formula  symmetry  system  method  remark  result  experiment
IrCo₂Al₄  R-3m, rhombohedral  neutral N interstitial defect, 28-atom cell  r²SCAN  -  density of electronic states g(E) within roughly 0.4 eV on either side of the Fermi level 0.557 states/eV per atom  -
Ir₂Rh  I4/mmm, tetragonal  (101) slab, 10.5 Å film  r²SCAN  -  average nearest-neighbor distance 2.628 Å; film thickness (nucleus to nucleus) 9.381 Å; shortest nearest-neighbor distance 2.588 Å  -
V₂Sn₃S₁₀  C2/m, monoclinic  two-dimensional structure, 1 layer  r2SCAN+D3(BJ)  -  VBM depth below vacuum 6.53 eV  -
SrCuAlN  P4/nmm, tetragonal  -  GGA-PBEsol  -  density of electronic states g(E) within roughly 0.4 eV on either side of the Fermi level 0.267 states/eV per atom  -
YPt₂Al  R-3m, rhombohedral  -  GGA-PBEsol  -  bulk elastic modulus 118 GPa  -
ZrVO₄F  C2/m, monoclinic  neutral vacancy on the F sublattice, 28-atom cell  HSE  -  calculated largest eigenvalue gap in the neighborhood of the Fermi level 3.259 eV; calculated HOMO-LUMO gap 0.336 eV; net magnetic moment of the simulation cell (spin only) 1 Bohr magnetons; max. atomic spin moment m_s 0.380 Bohr magnetons  -
Mg₄Co  C2/c, monoclinic  -  DFT-LDA  -  density of electronic states g(E) within roughly 0.2 eV on either side of the Fermi level 0.590 states/eV per atom; spin polarisation near the Fermi level -33.86 %; max. atomic spin moment m_s 0.849 Bohr magnetons  -
Mn₂NiGe  P4/mmm, tetragonal  neutral H interstitial defect, 32-atom cell  GGA-PBEsol  -  density of electronic states g(E) within roughly 0.4 eV on either side of the Fermi level 0.820 states/eV per atom; spin polarisation near the Fermi level -0.11 %; net magnetic moment of the simulation cell (spin only) 36.58 Bohr magnetons; max. atomic spin moment m_s 2.293 Bohr magnetons  -
Y6Rh5Ga  Immm  (001) surface, 7.2 Å film  r²SCAN  -  WF 3.54 eV  -
LiRaFeF₆  P312, trigonal  -  PBEsol+SOC  -  calculated largest eigenvalue gap in the neighborhood of the Fermi level 1.488 eV; calculated HOMO-LUMO gap 1.488 eV  -
SrSc2In3  P4/mmm  neutral Sc vacancy, 24-atom cell, from the pure elements  OFR2  doubtful: it includes the strain energy of another functional's geometry  formation enthalpy 1.09 eV  -
V2CoNi2Si4  P3m1  neutral Si vacancy (next to 1 Co, 3 Ni and 6 Si), 36-atom cell  r²SCAN  doubtful: the cells may be in different spin or electronic states, so their differences needn't come from the stated change  spin polarisation near the Fermi level 15.76 %; net magnetic moment of the simulation cell (spin only) 6.645 Bohr magnetons; max. atomic spin moment m_s 1.075 Bohr magnetons  -
TaNb₂N₃  Imm2, orthorhombic  O replacing N (site 4 of 4), 1 in 12  GGA-PBEsol  -  density of electronic states g(E) within roughly 0.4 eV on either side of the Fermi level 0.129 states/eV per atom  -
In₄GaAl₂As₇  Cm, monoclinic  neutral vacancy on the As sublattice (site 1 of 7), 42-atom cell, from the pure elements  MACE-MPA-0 (machine-learned potential)  -  formation enthalpy 2.58 eV  -
Hf₂Ti₂Ni₄SiGe₃  Cm, monoclinic  -  mBEEF  doubtful: it includes the strain energy of another functional's geometry  mixing enthalpy with respect to R3m HfTiNi₂Si₂ and R3m HfTiNi₂Ge₂ 2.061 meV/atom  -
Mg9AgIn2  P4/mmm  neutral Ag vacancy, 48-atom cell  r²SCAN  -  average outward displacement of the defect's nearest neighbors 0.059 Å; max. displacement of host atoms 0.121 Å  -
stannite Cu2HgSiTe4  I-42m  Sn substituting for Cu, 1 in 8  r2SCAN+rVV10  -  substitutional energy 1.91 eV  -
Hf₂Ta₃Nb₂C₇  R-3m, rhombohedral  Zr replacing Ta (site 1 of 2), 16.7% Zr  r²SCAN  -  lattice parameter a 3.203 Å; lattice parameter c 54.97 Å; avg. dopant–NN distance (6 neighbors) 2.321 Å; relative change in mean atomic volume 1.101 %  -
Cr3Si-type trimolybdenum silicide  -  Ca replacing Mo, 1 in 24  r²SCAN  -  density of electronic states g(E) within roughly 0.4 eV on either side of the Fermi level 0.465 states/eV per atom  -
CsKTaBr₄I₂  I-4m2, tetragonal  -  GGA-PBEsol  -  heat of formation -1.32 eV per atom  -
Pt₂Al  Pnma, orthorhombic  Zn replacing Al, 1 in 8  N12  -  substitutional energy 1.23 eV  -
AlIn₃SbTe₃  Immm, orthorhombic  -  r²SCAN  -  density of electronic states g(E) within roughly 0.4 eV on either side of the Fermi level 0.332 states/eV per atom  -
rhombohedral dibismuth tritelluride  R-3m, rhombohedral  I replacing Te (3-fold site), 1 in 21  rev-vdW-DF2  -  calculated largest eigenvalue gap in the neighborhood of the Fermi level 0.362 eV; calculated HOMO-LUMO gap 0.000 eV  undoped Bi2Te3 (rhombohedral tetradymite, R-3m): band gap 0.13 eV (earlier experiments)
BaIr₂BAs  I4mm, tetragonal  Ge replacing As, 1 in 5  r²SCAN  -  density of electronic states g(E) within roughly 0.4 eV on either side of the Fermi level 0.351 states/eV per atom  -
B20 RuGe  P213  Pd substituting for Ru, 1 in 16  r²SCAN  -  lattice parameter a 4.862 Å; avg. dopant–NN distance (13 neighbors) 2.800 Å; relative change in mean atomic volume 0.512 %  -
WIr2Ga  -  (110) film, about 10 Å thick  GGA-PBEsol  -  density of electronic states g(E) within roughly 0.2 eV on either side of the Fermi level 0.634 states/eV per atom  -
Mg₂Si (dimagnesium silicide)  Pnma, orthorhombic  (001) slab, 8.0 Å film  GGA-PBEsol  -  density of electronic states g(E) within roughly 0.2 eV on either side of the Fermi level 0.205 states/eV per atom  -
Zr₆GeSb₂  P31m, trigonal  neutral vacancy on the Sb sublattice, 27-atom cell, from the pure elements  OFR2  doubtful: it includes the strain energy of another functional's geometry  formation enthalpy 4.36 eV  -
Li2CuAsS4  I-42m  Cl substituting for S, 1 in 20  vdW-DF2  -  net magnetic moment of the simulation cell (spin only) 0.999 Bohr magnetons; max. atomic spin moment m_s 0.136 Bohr magnetons  -
ZnFePO₅  P-1, triclinic  As replacing P, 1 in 4  DFT-LDA  doubtful: it includes the strain energy of another functional's geometry  substitutional energy 4.24 eV  -
NaMgCuF₆  P312, trigonal  (11-20) slab, 7.7 Å film  HISS  doubtful: the run may have ended in a false, metastable or unconverged electronic or spin state  E_vac − E_CBM 7.05 eV  -
MnTiF₆ (manganese fluorotitanate)  Fm-3m, cubic  (001) slab, 15.8 Å film  r²SCAN  -  magnetization M 0.62 μB per atom  -